Computed values

formula  symmetry  method  theoretical band gap [eV]  experimental value
tetragonal SnCsBrCl2  I4/mcm  HSE  1.15  SnCsBrCl2 (alloy, Pm-3m): band gap 2.42 eV (diffuse reflectance)
α-pentalithium gallate  -  HSE  5.69  -
orthorhombic C4H4N2  Pna2_1  HSE  4.77  -
monoclinic TiEuO3Br  C2/m  HSE  2.60  -
tetragonal Au5CuSi  P4/mmm  HSE  0.00  -
monoclinic ordered Cs0.5Rb0.5O2  C2/m  HSE  2.02  -
rhombohedral Sn3PS4F3  R3  HSE  3.17  -
monoclinic LaNI  C2/m  HSE  1.28  -
Ca2ScGaSe5  Cmc21  HSE  2.23  -
orthorhombic RhCo2YSi2  Imma  HSE  0.00  -
Ir2ZnSn2  Immm  HSE  0.00  -
trigonal BaGeTeO6  P312  HSE  5.03  -